Relaxed structures from a DFT study of Re on Sb's site in Sb2S3 (Pnma)

They can include metastable forms and reference structures, such as a clean host or a free molecule. Learned potentials proposed many of the starting structures, and made any amorphous part.

A periodic cell (ReS36Sb23, charge +4), relaxed in r2SCAN+rVV10 with forces of up to 0.23 eV/Å left:
60
Lattice="0 0 -11.2231 0 -11.4668 0 -11.522 0 0" pbc="T T T"
Sb -3.845 -10.242 -11.213
Sb -5.768 -6.914 -10.562
Sb -9.513 -6.72 -10.385
Sb -2.005 -6.729 -10.35
S -9.605 -1.391 -10.175
S -5.786 -1.413 -10.214
S -1.943 -1.413 -10.172
S -9.892 -9.234 -9.839
S -1.636 -9.24 -9.816
S -5.791 -9.241 -9.553
Sb -11.52 -2.514 -8.952
Sb -7.691 -2.502 -8.925
Sb -3.848 -2.511 -8.927
S -7.767 -6.37 -8.659
S -3.783 -6.395 -8.639
S -0.007 -6.237 -8.628
Sb -11.521 -8.366 -7.266
S -3.854 -0.551 -7.329
S -0.001 -0.554 -7.33
S -7.668 -0.545 -7.325
Sb -7.68 -8.468 -7.132
Sb -3.866 -8.498 -7.116
S -9.571 -3.496 -6.593
S -5.756 -3.487 -6.565
S -1.937 -3.495 -6.601
S -5.768 -7.272 -6.043
S -9.609 -7.285 -5.868
S -1.915 -7.32 -5.866
Sb -9.609 -1.243 -5.624
Sb -5.756 -1.234 -5.577
Sb -1.915 -1.244 -5.622
Sb -7.672 -4.565 -4.855
Sb -3.82 -4.569 -4.864
Sb -11.508 -4.565 -4.82
S -0.009 -10.104 -4.623
S -7.708 -9.991 -4.479
S -3.846 -9.999 -4.51
S -7.638 -2.357 -3.774
S -3.868 -2.356 -3.788
S -11.52 -2.318 -3.829
Sb -9.658 -8.784 -3.58
Sb -1.885 -8.807 -3.586
Sb -5.766 -8.814 -3.146
S -5.744 -5.343 -3.101
S -9.6 -5.236 -3.084
S -1.896 -5.243 -3.084
S -5.765 -10.905 -1.724
S -9.913 -10.681 -1.578
S -1.656 -10.681 -1.554
Sb -5.751 -3.368 -1.602
Sb -9.584 -3.223 -1.556
Sb -1.902 -3.233 -1.546
S -0.015 -7.783 -1.34
S -3.889 -7.964 -0.984
S -7.656 -7.934 -0.991
Re -0.009 -9.662 -0.334
S -7.72 -4.385 -0.237
S -3.749 -4.399 -0.234
S -11.49 -4.291 -0.243
Sb -7.693 -10.223 -0.009

A periodic cell (ReS36Sb23, charge +2, atomic moments summing to 1.7 μB), relaxed in r2SCAN+rVV10 with forces of up to 0.14 eV/Å left:
60
Lattice="0 0 -11.2231 0 -11.4668 0 -11.522 0 0" pbc="T T T"
S -10.464 -0.813 -10.582
Sb -5.482 -7.006 -10.514
Sb -1.629 -6.962 -10.49
Sb -9.335 -6.889 -10.485
S -5.905 -1.538 -10.052
S -2.26 -1.461 -10.141
S -1.447 -9.406 -9.76
S -9.571 -9.265 -9.73
S -5.563 -9.275 -9.503
Sb -0.19 -2.255 -9.007
Sb -4.017 -2.678 -8.857
S -3.534 -6.469 -8.738
S -11.334 -6.288 -8.73
S -7.545 -6.339 -8.748
Sb -7.735 -2.514 -8.622
S -4.009 -0.604 -7.329
S -7.945 -0.428 -7.335
S -0.198 -0.445 -7.277
Sb -7.523 -8.36 -7.182
Sb -11.339 -8.309 -7.18
Sb -3.65 -8.44 -7.137
S -6.137 -3.373 -6.801
S -2.041 -3.484 -6.593
S -9.776 -3.473 -6.51
S -5.566 -7.272 -6.014
S -9.425 -7.191 -5.953
S -1.753 -7.265 -5.864
Sb -5.972 -1.154 -5.608
Sb -2.152 -1.22 -5.607
Sb -9.839 -1.196 -5.511
Sb -0.197 -4.533 -4.904
Sb -7.938 -4.569 -4.781
Sb -3.985 -4.639 -4.69
S -11.321 -10.017 -4.552
S -3.625 -10.072 -4.465
S -7.531 -10.011 -4.53
S -4.116 -2.31 -3.922
S -7.824 -2.303 -3.796
S -0.177 -2.321 -3.79
Sb -1.693 -8.953 -3.297
Sb -9.423 -8.833 -3.318
Sb -5.587 -8.947 -3.224
S -9.762 -5.213 -3.071
S -2.123 -5.199 -3.065
S -5.897 -5.267 -3.01
S -5.576 -10.996 -1.77
S -9.532 -10.797 -1.731
S -1.463 -10.913 -1.581
Sb -9.767 -3.153 -1.628
Sb -5.926 -3.26 -1.486
Sb -2.094 -3.161 -1.483
S -11.288 -8.01 -1.098
S -3.662 -8.053 -1.037
S -7.46 -8.041 -1.007
S -0.172 -4.249 -0.313
S -7.891 -4.261 -0.246
S -3.955 -4.345 -0.219
Re -11.243 -10.101 -0.128
Sb -7.482 -10.333 -0.035
Sb -3.573 -10.317 -0.025

A periodic cell (ReS36Sb23), relaxed in r2SCAN+rVV10 with forces of up to 0.19 eV/Å left:
60
Lattice="0 0 -11.2231 0 -11.4668 0 -11.522 0 0" pbc="T T T"
Sb -3.348 -10.363 -11.184
Re -11.027 -10.209 -11.199
Sb -1.561 -6.976 -10.628
Sb -9.36 -6.877 -10.523
S -10.429 -1.001 -10.54
Sb -5.454 -6.991 -10.45
S -2.324 -1.526 -10.116
S -6.047 -1.375 -10.146
S -1.343 -9.411 -9.733
S -9.477 -9.324 -9.744
S -5.556 -9.3 -9.514
Sb -0.286 -2.412 -8.986
Sb -8.118 -2.202 -9.023
S -11.266 -6.34 -8.774
Sb -4.194 -2.601 -8.818
S -3.552 -6.494 -8.748
S -7.497 -6.371 -8.74
S -4.114 -0.565 -7.328
S -0.243 -0.501 -7.323
S -7.951 -0.416 -7.298
Sb -7.497 -8.357 -7.154
Sb -11.3 -8.326 -7.169
Sb -3.592 -8.43 -7.123
S -9.812 -3.451 -6.553
S -6.041 -3.455 -6.574
S -2.173 -3.474 -6.625
S -5.517 -7.295 -5.957
S -9.398 -7.18 -5.956
S -1.689 -7.221 -5.968
Sb -9.908 -1.182 -5.57
Sb -6.049 -1.199 -5.554
Sb -2.204 -1.207 -5.615
Sb -0.224 -4.552 -4.834
Sb -7.957 -4.54 -4.837
Sb -4.109 -4.55 -4.849
S -11.285 -9.986 -4.511
S -7.493 -10.006 -4.465
S -3.558 -10.082 -4.44
S -7.894 -2.29 -3.791
S -4.07 -2.293 -3.845
S -0.261 -2.287 -3.838
Sb -5.521 -8.949 -3.229
Sb -1.631 -8.95 -3.153
Sb -9.387 -8.832 -3.214
S -9.831 -5.189 -3.081
S -5.982 -5.217 -3.064
S -2.134 -5.224 -3.081
S -5.456 -10.995 -1.759
S -9.543 -10.85 -1.665
Sb -5.966 -3.194 -1.575
Sb -9.836 -3.111 -1.614
S -1.378 -10.948 -1.531
Sb -2.142 -3.232 -1.54
S -7.401 -8.041 -1.084
S -11.253 -8.075 -1.016
S -3.573 -8.088 -0.986
S -4.055 -4.318 -0.262
S -0.166 -4.27 -0.281
S -7.928 -4.145 -0.266
Sb -7.261 -10.3 -0.063

A periodic cell (ReS36Sb23, atomic moments summing to 1.7 μB), relaxed in r2SCAN+rVV10 with forces of up to 0.13 eV/Å left:
60
Lattice="0 0 -11.2231 0 -11.4668 0 -11.522 0 0" pbc="T T T"
Sb -3.708 -10.273 -11.18
Sb -1.853 -6.732 -10.59
Sb -5.716 -6.954 -10.495
Sb -9.593 -6.848 -10.525
S -5.811 -1.464 -10.164
S -1.971 -1.463 -10.16
S -9.673 -1.414 -10.171
S -1.645 -9.201 -9.775
S -9.772 -9.26 -9.731
S -5.753 -9.194 -9.462
Sb -3.881 -2.581 -8.903
Sb -0.043 -2.553 -8.899
Sb -7.742 -2.545 -8.921
S -11.495 -6.238 -8.76
S -3.753 -6.363 -8.745
S -7.735 -6.329 -8.746
S -3.872 -0.56 -7.385
S -7.717 -0.541 -7.38
S -0.041 -0.538 -7.375
Sb -11.511 -8.264 -7.218
Sb -7.689 -8.312 -7.189
Sb -3.814 -8.342 -7.197
S -9.629 -3.454 -6.599
S -5.786 -3.458 -6.612
S -1.946 -3.465 -6.606
S -5.738 -7.253 -5.984
S -9.597 -7.175 -5.948
S -1.896 -7.2 -5.93
Sb -9.64 -1.181 -5.628
Sb -5.799 -1.192 -5.633
Sb -1.956 -1.192 -5.636
Sb -7.702 -4.564 -4.847
Sb -3.851 -4.563 -4.831
Sb -0.009 -4.551 -4.835
S -11.509 -10.032 -4.56
S -7.713 -10.071 -4.487
S -3.77 -10.082 -4.483
S -7.703 -2.291 -3.885
S -3.878 -2.295 -3.869
S -0.026 -2.285 -3.86
Sb -9.598 -8.909 -3.284
Sb -1.876 -8.923 -3.31
Sb -5.744 -8.993 -3.204
S -9.609 -5.172 -3.09
S -5.782 -5.213 -3.093
S -1.933 -5.185 -3.082
S -5.718 -10.989 -1.731
S -9.8 -10.814 -1.599
S -1.677 -10.838 -1.563
Sb -5.779 -3.187 -1.57
Sb -1.942 -3.159 -1.553
Sb -9.596 -3.141 -1.57
S -7.631 -8.045 -1.016
S -3.842 -8.021 -1.001
S -0.012 -7.908 -1.024
S -11.515 -4.252 -0.314
S -7.7 -4.293 -0.307
S -3.848 -4.305 -0.317
Re -11.499 -9.964 -0.07
Sb -7.718 -10.317 -0.024

A periodic cell (ReS36Sb23, charge -2, atomic moments summing to 1.7 μB), relaxed in r2SCAN+rVV10 with forces of up to 0.16 eV/Å left:
60
Lattice="0 0 -11.2231 0 -11.4668 0 -11.522 0 0" pbc="T T T"
S -10.581 -0.834 -10.805
Sb -1.744 -6.85 -10.708
Sb -9.493 -6.883 -10.605
Sb -5.582 -7.014 -10.534
S -2.354 -1.449 -10.192
S -6.102 -1.497 -10.05
S -1.506 -9.317 -9.872
S -9.66 -9.244 -9.796
S -5.676 -9.259 -9.506
Sb -4.118 -2.628 -9
Sb -11.146 -2.399 -9.018
S -7.633 -6.359 -8.806
S -3.652 -6.44 -8.801
S -11.426 -6.282 -8.843
Sb -8.01 -2.77 -8.7
Sb -11.411 -8.262 -7.254
Sb -7.586 -8.341 -7.264
S -7.832 -0.677 -7.285
S -11.475 -0.554 -7.279
S -3.962 -0.641 -7.305
Sb -3.725 -8.37 -7.216
S -1.974 -3.55 -6.475
S -5.822 -3.551 -6.385
S -9.652 -3.517 -6.336
S -5.646 -7.257 -6.039
S -1.819 -7.184 -5.989
S -9.494 -7.148 -6.039
Sb -2.024 -1.264 -5.625
Sb -5.824 -1.255 -5.531
Sb -9.678 -1.183 -5.492
Sb -7.781 -4.611 -4.681
Sb -3.912 -4.584 -4.684
Sb -0.167 -4.6 -4.651
S -7.628 -9.984 -4.596
S -11.424 -9.92 -4.59
S -3.695 -10.068 -4.516
S -3.897 -2.282 -3.756
S -7.712 -2.35 -3.672
S -0.103 -2.312 -3.708
Sb -9.493 -8.784 -3.359
Sb -5.659 -9.011 -3.251
Sb -1.808 -8.877 -3.291
S -9.682 -5.212 -2.946
S -5.797 -5.217 -2.906
S -2.006 -5.169 -2.888
S -5.681 -11.043 -1.825
S -9.601 -10.76 -1.822
S -1.577 -10.875 -1.678
Sb -9.709 -3.078 -1.581
Sb -5.87 -3.148 -1.438
Sb -2.011 -3.046 -1.303
S -7.522 -8.058 -1.076
S -3.743 -8.057 -1.066
S -11.436 -7.934 -1.129
Re -11.301 -10.128 -0.184
S -3.925 -4.306 -0.177
S -7.803 -4.208 -0.212
S -0.003 -4.208 -0.195
Sb -7.59 -10.364 -0.127
Sb -3.523 -10.377 -0.001

A periodic cell (ReS36Sb23, charge -4), relaxed in r2SCAN+rVV10 with forces of up to 0.32 eV/Å left:
60
Lattice="0 0 -11.2231 0 -11.4668 0 -11.522 0 0" pbc="T T T"
S -11.072 -0.921 -11.047
Sb -9.517 -6.828 -10.705
Sb -1.746 -6.792 -10.724
Sb -5.595 -6.919 -10.48
S -6.062 -1.443 -10.086
S -1.55 -9.299 -9.909
S -9.697 -9.244 -9.882
S -2.393 -1.51 -9.904
S -5.696 -9.205 -9.467
Sb -4.26 -2.849 -9.057
Sb -11.023 -2.416 -8.995
S -11.444 -6.266 -8.873
S -3.651 -6.421 -8.789
S -7.684 -6.323 -8.797
Sb -7.979 -2.676 -8.718
Sb -11.413 -8.281 -7.372
S -11.385 -0.537 -7.362
Sb -3.755 -8.411 -7.271
Sb -7.635 -8.316 -7.309
S -3.989 -0.699 -7.279
S -7.778 -0.624 -7.292
S -1.923 -3.595 -6.516
S -5.86 -3.554 -6.369
S -9.572 -3.518 -6.412
S -5.661 -7.284 -6.073
S -9.534 -7.166 -6.063
S -1.83 -7.265 -6.036
Sb -2.053 -1.327 -5.64
Sb -5.757 -1.268 -5.508
Sb -9.654 -1.204 -5.531
Sb -7.686 -4.594 -4.733
S -3.721 -10.086 -4.551
S -11.455 -9.998 -4.585
S -7.678 -9.995 -4.616
Sb -3.774 -4.658 -4.629
Sb -0.167 -4.665 -4.611
S -3.806 -2.271 -3.829
S -7.714 -2.361 -3.68
S -0.049 -2.34 -3.738
Sb -1.841 -8.886 -3.383
Sb -9.54 -8.825 -3.385
Sb -5.697 -8.985 -3.333
S -1.976 -5.218 -2.961
S -9.665 -5.258 -2.942
S -5.702 -5.184 -2.907
S -5.708 -10.985 -1.882
S -9.621 -10.743 -1.791
S -1.637 -10.783 -1.644
Sb -9.612 -3.126 -1.64
Sb -5.776 -3.131 -1.374
S -7.54 -8.006 -1.1
S -3.804 -8 -1.061
S -11.43 -7.896 -1.08
Sb -1.59 -2.363 -0.889
S -7.734 -4.215 -0.256
Sb -7.665 -10.298 -0.163
Re -11.378 -10.122 -0.182
S -11.482 -4.171 -0.205
Sb -3.653 -10.269 -0.03
S -4.053 -4.311 -0.046

A periodic cell (ReS36Sb23, charge -4, atomic moments summing to 1.7 μB), relaxed in r2SCAN+rVV10 with forces of up to 0.15 eV/Å left:
60
Lattice="0 0 -11.2231 0 -11.4668 0 -11.522 0 0" pbc="T T T"
S -10.652 -0.867 -10.861
Sb -1.797 -6.832 -10.737
Sb -9.648 -6.563 -10.736
Sb -5.702 -6.937 -10.534
S -5.932 -1.447 -10.085
S -1.559 -9.278 -9.887
S -2.304 -1.335 -9.911
S -9.681 -9.186 -9.849
S -5.729 -9.221 -9.581
Sb -11.081 -2.413 -9.008
S -3.731 -6.437 -8.815
S -11.474 -6.297 -8.847
S -7.626 -6.313 -8.799
Sb -4.077 -2.589 -8.737
Sb -8.107 -2.792 -8.604
Sb -11.399 -8.366 -7.398
Sb -3.756 -8.411 -7.276
Sb -7.627 -8.338 -7.343
S -7.746 -0.648 -7.325
S -4.005 -0.592 -7.254
S -11.37 -0.535 -7.304
S -1.891 -3.542 -6.626
S -5.82 -3.554 -6.404
S -9.517 -3.523 -6.424
S -5.666 -7.312 -6.076
S -1.814 -7.284 -6.086
S -9.527 -7.192 -6.117
Sb -1.888 -1.342 -5.588
Sb -5.781 -1.301 -5.45
Sb -9.598 -1.223 -5.5
Sb -0.17 -4.674 -4.684
S -3.723 -10.051 -4.553
S -11.449 -9.967 -4.627
S -7.663 -9.977 -4.595
Sb -7.576 -4.654 -4.614
Sb -3.839 -4.734 -4.647
S -3.776 -2.339 -3.907
S -0.064 -2.331 -3.867
S -7.671 -2.373 -3.689
Sb -1.841 -8.869 -3.385
Sb -9.54 -8.783 -3.405
Sb -5.71 -8.915 -3.273
S -9.67 -5.262 -2.995
S -5.654 -5.232 -2.955
S -1.942 -5.242 -3.007
S -5.687 -10.958 -1.857
S -9.66 -10.738 -1.837
S -1.603 -10.847 -1.688
Sb -9.625 -3.242 -1.453
S -7.557 -8.032 -1.162
S -3.774 -8.04 -1.114
S -11.472 -7.902 -1.119
Sb -5.483 -2.703 -1.067
Sb -2.514 -2.408 -0.944
Re -11.336 -10.094 -0.178
S -7.777 -4.256 -0.169
Sb -7.736 -10.277 -0.116
Sb -3.662 -10.337 -0.098
S -3.889 -4.327 -0.064
S -11.281 -4.387 -0.037

A periodic cell (ReS36Sb23, charge -3, atomic moments summing to 0.9 μB), relaxed in r2SCAN+rVV10 with forces of up to 0.27 eV/Å left:
60
Lattice="0 0 -11.2231 0 -11.4668 0 -11.522 0 0" pbc="T T T"
S -11.075 -0.944 -11.038
Sb -9.516 -6.841 -10.672
Sb -1.728 -6.776 -10.729
Sb -5.592 -6.915 -10.512
S -6.078 -1.441 -10.096
S -9.705 -9.255 -9.863
S -1.551 -9.263 -9.899
S -2.397 -1.49 -9.897
S -5.689 -9.231 -9.534
Sb -4.269 -2.821 -9.056
Sb -11.028 -2.406 -8.971
S -11.44 -6.266 -8.858
S -3.683 -6.434 -8.802
S -7.658 -6.347 -8.804
Sb -7.986 -2.668 -8.704
Sb -3.767 -8.418 -7.266
Sb -11.425 -8.289 -7.341
Sb -7.621 -8.339 -7.3
S -3.996 -0.691 -7.276
S -7.777 -0.616 -7.283
S -11.394 -0.529 -7.347
S -1.925 -3.588 -6.518
S -9.576 -3.507 -6.412
S -5.863 -3.547 -6.369
S -5.667 -7.283 -6.066
S -9.528 -7.171 -6.073
S -1.839 -7.241 -6.051
Sb -2.061 -1.327 -5.629
Sb -5.761 -1.261 -5.505
Sb -9.654 -1.198 -5.519
Sb -7.681 -4.594 -4.742
S -7.655 -9.987 -4.602
S -11.457 -9.949 -4.617
Sb -3.772 -4.651 -4.634
Sb -0.173 -4.66 -4.621
S -3.724 -10.053 -4.543
S -3.814 -2.278 -3.816
S -7.721 -2.373 -3.677
S -0.052 -2.343 -3.736
Sb -9.531 -8.807 -3.371
Sb -1.832 -8.827 -3.389
Sb -5.692 -8.967 -3.295
S -1.975 -5.232 -2.964
S -9.67 -5.276 -2.949
S -5.705 -5.199 -2.916
S -5.698 -10.985 -1.849
S -9.648 -10.767 -1.817
S -1.631 -10.799 -1.694
Sb -9.608 -3.167 -1.646
Sb -5.776 -3.159 -1.379
S -7.572 -8.035 -1.111
S -3.776 -8.001 -1.088
S -11.436 -7.899 -1.106
Sb -1.576 -2.369 -0.87
Sb -7.65 -10.313 -0.15
Re -11.374 -10.114 -0.2
S -11.487 -4.188 -0.188
S -7.733 -4.24 -0.246
S -4.026 -4.304 -0.053
Sb -3.627 -10.265 -0.036

A periodic cell (ReS36Sb23, charge -1, atomic moments summing to 1.2 μB), relaxed in r2SCAN+rVV10:
60
Lattice="0 0 -11.2231 0 -11.4668 0 -11.522 0 0" pbc="T T T"
Sb -3.444 -10.316 -11.171
Sb -1.623 -6.893 -10.662
S -10.567 -0.895 -10.666
Sb -9.409 -6.9 -10.548
Sb -5.503 -6.971 -10.441
S -5.935 -1.469 -10.101
S -2.291 -1.502 -10.1
S -1.428 -9.333 -9.781
S -9.568 -9.265 -9.716
S -5.585 -9.231 -9.441
Sb -0.196 -2.356 -9.043
Sb -7.908 -2.475 -8.948
S -11.348 -6.288 -8.795
Sb -4.098 -2.663 -8.847
S -3.587 -6.406 -8.739
S -7.558 -6.318 -8.747
S -4.024 -0.62 -7.307
S -7.832 -0.547 -7.31
S -0.165 -0.498 -7.307
Sb -3.656 -8.352 -7.174
Sb -11.343 -8.264 -7.196
Sb -7.522 -8.317 -7.227
S -9.743 -3.482 -6.515
S -5.919 -3.504 -6.502
S -2.068 -3.501 -6.548
S -5.581 -7.267 -5.973
S -9.44 -7.149 -5.97
S -1.747 -7.19 -5.934
Sb -9.811 -1.194 -5.594
Sb -5.969 -1.221 -5.551
Sb -2.136 -1.227 -5.595
Sb -7.898 -4.566 -4.81
Sb -4.031 -4.576 -4.81
Sb -0.179 -4.571 -4.799
S -3.62 -10.097 -4.467
S -11.343 -9.976 -4.523
S -7.552 -10.011 -4.534
S -7.819 -2.312 -3.777
S -3.978 -2.323 -3.783
S -0.145 -2.304 -3.786
Sb -9.42 -8.841 -3.269
Sb -5.587 -9.012 -3.234
Sb -1.717 -8.941 -3.219
S -9.749 -5.192 -3.039
S -5.899 -5.248 -3.028
S -2.044 -5.224 -3.022
S -5.585 -11.021 -1.762
S -9.525 -10.805 -1.704
S -1.477 -10.903 -1.574
Sb -5.889 -3.222 -1.556
Sb -9.746 -3.104 -1.605
Sb -2.06 -3.206 -1.533
S -7.455 -8.058 -1.03
S -3.665 -8.063 -0.995
S -11.341 -7.991 -1.047
S -3.963 -4.325 -0.255
S -7.838 -4.217 -0.262
S -0.079 -4.236 -0.256
Sb -7.46 -10.342 -0.072
Re -11.197 -10.168 -0.056

A periodic cell (ReS36Sb23, charge -1, atomic moments summing to 2.2 μB), relaxed in r2SCAN+rVV10 with forces of up to 0.26 eV/Å left:
60
Lattice="0 0 -11.2231 0 -11.4668 0 -11.522 0 0" pbc="T T T"
Sb -3.518 -10.308 -11.208
Sb -1.664 -6.868 -10.66
Sb -9.447 -6.886 -10.6
S -10.485 -0.82 -10.566
Sb -5.538 -6.971 -10.481
S -5.918 -1.49 -10.063
S -2.268 -1.465 -10.098
S -1.484 -9.316 -9.8
S -9.595 -9.237 -9.751
S -5.616 -9.233 -9.484
Sb -0.172 -2.331 -9.068
Sb -4.057 -2.675 -8.868
Sb -7.847 -2.603 -8.896
S -3.607 -6.428 -8.768
S -11.381 -6.275 -8.816
S -7.586 -6.333 -8.775
S -7.821 -0.612 -7.308
S -3.988 -0.642 -7.285
S -0.164 -0.51 -7.27
Sb -3.686 -8.382 -7.194
Sb -11.388 -8.272 -7.249
Sb -7.561 -8.319 -7.241
S -9.728 -3.515 -6.48
S -5.896 -3.527 -6.474
S -2.027 -3.528 -6.496
S -5.602 -7.269 -5.998
S -9.47 -7.162 -6.004
S -1.779 -7.2 -5.963
Sb -9.759 -1.214 -5.584
Sb -2.085 -1.239 -5.576
Sb -5.918 -1.239 -5.546
Sb -7.886 -4.588 -4.759
Sb -4.01 -4.597 -4.767
Sb -0.169 -4.582 -4.77
S -11.371 -9.969 -4.56
S -3.642 -10.088 -4.481
S -7.588 -10.027 -4.548
S -7.8 -2.322 -3.764
S -3.97 -2.342 -3.751
S -0.128 -2.326 -3.747
Sb -1.739 -8.919 -3.263
Sb -9.454 -8.835 -3.311
Sb -5.621 -9.008 -3.243
S -9.722 -5.18 -2.984
S -5.878 -5.25 -2.988
S -2.033 -5.223 -2.98
S -5.615 -11.016 -1.776
S -9.573 -10.79 -1.732
S -1.523 -10.896 -1.614
Sb -9.722 -3.079 -1.566
Sb -5.872 -3.204 -1.528
Sb -2.042 -3.171 -1.529
S -11.373 -7.957 -1.078
S -7.481 -8.053 -1.048
S -3.706 -8.06 -1.036
S -3.943 -4.301 -0.227
S -7.816 -4.225 -0.243
S -0.069 -4.205 -0.238
Sb -7.542 -10.332 -0.068
Re -11.276 -10.137 -0.109

A periodic cell (ReS36Sb23, charge +1, atomic moments summing to 2.5 μB), relaxed in r2SCAN+rVV10 with forces of up to 0.11 eV/Å left:
60
Lattice="0 0 -11.2231 0 -11.4668 0 -11.522 0 0" pbc="T T T"
Sb -5.5 -7.001 -10.496
Sb -1.628 -6.983 -10.529
Sb -9.374 -6.887 -10.542
S -10.377 -0.889 -10.525
S -5.892 -1.527 -10.05
S -2.234 -1.484 -10.142
S -1.451 -9.401 -9.743
S -9.555 -9.252 -9.724
S -5.584 -9.259 -9.483
Sb -0.169 -2.304 -9.013
S -3.548 -6.456 -8.757
S -11.334 -6.293 -8.76
S -7.541 -6.326 -8.763
Sb -4.011 -2.68 -8.848
Sb -7.739 -2.488 -8.638
S -4.004 -0.603 -7.34
S -0.206 -0.471 -7.288
S -7.946 -0.412 -7.33
Sb -11.332 -8.288 -7.173
Sb -7.515 -8.322 -7.21
Sb -3.636 -8.41 -7.146
S -6.145 -3.362 -6.809
S -2.054 -3.492 -6.575
S -9.778 -3.465 -6.508
S -5.556 -7.275 -6
S -9.417 -7.17 -5.946
S -1.743 -7.227 -5.912
Sb -2.167 -1.212 -5.603
Sb -5.991 -1.142 -5.607
Sb -9.876 -1.181 -5.518
Sb -0.193 -4.533 -4.891
Sb -7.948 -4.563 -4.772
Sb -3.982 -4.632 -4.694
S -11.336 -9.996 -4.557
S -3.628 -10.105 -4.474
S -7.541 -10.024 -4.53
S -4.116 -2.305 -3.927
S -7.821 -2.289 -3.801
S -0.185 -2.308 -3.796
Sb -9.438 -8.854 -3.293
Sb -5.588 -8.994 -3.229
Sb -1.714 -8.961 -3.239
S -9.762 -5.194 -3.059
S -2.122 -5.193 -3.064
S -5.904 -5.254 -3.009
S -5.579 -11.025 -1.77
S -9.53 -10.834 -1.724
S -1.478 -10.932 -1.585
Sb -9.769 -3.115 -1.61
Sb -5.921 -3.234 -1.504
Sb -2.101 -3.151 -1.473
S -11.305 -8.016 -1.099
S -7.453 -8.061 -1.026
S -3.658 -8.086 -1.019
S -0.168 -4.252 -0.324
S -7.879 -4.212 -0.257
S -3.955 -4.338 -0.229
Re -11.217 -10.142 -0.086
Sb -3.548 -10.35 -0.004
Sb -7.481 -10.337 -0.035

A periodic cell (ReS36Sb23, charge +3, atomic moments summing to 0.9 μB), relaxed in r2SCAN+rVV10 with forces of up to 0.13 eV/Å left:
60
Lattice="0 0 -11.2231 0 -11.4668 0 -11.522 0 0" pbc="T T T"
S -10.487 -0.787 -10.582
Sb -5.449 -6.967 -10.521
Sb -1.592 -6.971 -10.471
Sb -9.315 -6.881 -10.489
S -2.288 -1.453 -10.152
S -5.936 -1.519 -10.065
S -1.426 -9.431 -9.766
S -9.572 -9.285 -9.767
S -5.549 -9.302 -9.565
Sb -0.238 -2.23 -8.981
Sb -4.043 -2.654 -8.862
S -3.525 -6.495 -8.73
S -7.52 -6.388 -8.749
S -11.313 -6.314 -8.707
Sb -7.753 -2.51 -8.623
S -4.026 -0.593 -7.322
S -7.964 -0.428 -7.327
S -0.21 -0.428 -7.265
Sb -11.313 -8.349 -7.172
Sb -3.643 -8.475 -7.115
Sb -7.517 -8.39 -7.145
S -6.149 -3.371 -6.808
S -2.05 -3.473 -6.621
S -9.795 -3.474 -6.521
S -5.554 -7.283 -6.005
S -1.732 -7.308 -5.851
S -9.411 -7.208 -5.944
Sb -5.985 -1.156 -5.606
Sb -2.164 -1.224 -5.602
Sb -9.841 -1.209 -5.502
Sb -0.21 -4.527 -4.91
Sb -7.946 -4.57 -4.798
Sb -4.003 -4.636 -4.694
S -3.61 -10.061 -4.462
S -11.292 -10.029 -4.536
S -7.516 -10.003 -4.491
S -4.125 -2.311 -3.919
S -7.84 -2.313 -3.798
S -0.191 -2.325 -3.784
Sb -1.668 -8.914 -3.345
Sb -9.409 -8.794 -3.31
Sb -5.568 -8.909 -3.226
S -9.776 -5.226 -3.083
S -2.138 -5.214 -3.074
S -5.911 -5.274 -3.024
S -5.551 -10.973 -1.743
S -9.554 -10.781 -1.723
S -1.445 -10.87 -1.578
Sb -9.781 -3.184 -1.627
Sb -5.938 -3.274 -1.488
Sb -2.103 -3.184 -1.492
S -11.274 -8.014 -1.084
S -7.45 -8.01 -1.025
S -3.636 -8.018 -1.038
S -0.189 -4.26 -0.297
Re -11.242 -10.128 -0.157
S -3.973 -4.354 -0.216
S -7.9 -4.281 -0.245
Sb -7.437 -10.287 -0.034
Sb -3.583 -10.273 -0.019

A periodic cell (ReS36Sb23, charge +4, atomic moments summing to 1.7 μB), relaxed in r2SCAN+rVV10 with forces of up to 0.19 eV/Å left:
60
Lattice="0 0 -11.2231 0 -11.4668 0 -11.522 0 0" pbc="T T T"
Sb -9.578 -6.878 -10.413
Sb -5.746 -6.893 -10.376
Sb -1.912 -6.873 -10.429
S -5.793 -1.525 -10.188
S -1.895 -1.453 -10.165
S -9.72 -1.429 -10.093
S -5.765 -9.223 -9.487
Sb -0.041 -2.938 -9.443
S -9.807 -9.02 -9.145
S -1.711 -9.007 -9.144
Sb -3.827 -2.623 -8.953
Sb -7.76 -2.616 -8.922
S -3.874 -6.266 -8.65
S -11.487 -6.154 -8.716
S -7.641 -6.272 -8.641
Re -0.027 -8.178 -7.484
S -7.709 -0.566 -7.407
S -3.838 -0.576 -7.424
Sb -7.76 -8.354 -7.209
Sb -3.814 -8.362 -7.218
S -9.651 -3.521 -6.672
S -5.77 -3.468 -6.654
S -1.87 -3.537 -6.683
S -11.479 -10.317 -6.541
S -1.72 -7.388 -6.095
S -9.817 -7.427 -6.035
S -5.752 -7.272 -5.869
Sb -5.771 -1.128 -5.83
Sb -2.051 -1.386 -5.559
Sb -9.484 -1.378 -5.522
Sb -7.646 -4.658 -4.952
Sb -3.881 -4.653 -4.943
Sb -0.004 -4.692 -4.936
S -11.502 -10.294 -4.483
S -7.668 -10.025 -4.468
S -3.839 -10.006 -4.516
S -7.735 -2.326 -3.956
S -3.783 -2.318 -3.961
S -0.006 -2.455 -3.847
Sb -5.755 -8.763 -3.465
Sb -1.966 -8.888 -3.252
Sb -9.513 -8.887 -3.18
S -9.565 -5.301 -3.154
S -1.963 -5.301 -3.157
S -5.763 -5.104 -3.181
S -9.645 -10.976 -1.765
S -1.864 -10.943 -1.791
Sb -9.54 -3.253 -1.755
Sb -1.976 -3.247 -1.752
S -5.728 -10.908 -1.728
Sb -5.761 -3.173 -1.42
S -7.759 -8.063 -0.969
S -11.515 -7.991 -0.928
S -3.723 -8.036 -0.939
S -11.511 -4.34 -0.419
S -7.67 -4.335 -0.324
S -3.84 -4.334 -0.325
Sb -7.583 -10.348 -0.056
Sb -3.889 -10.326 -0.054
Sb -11.509 -10.299 -0.047
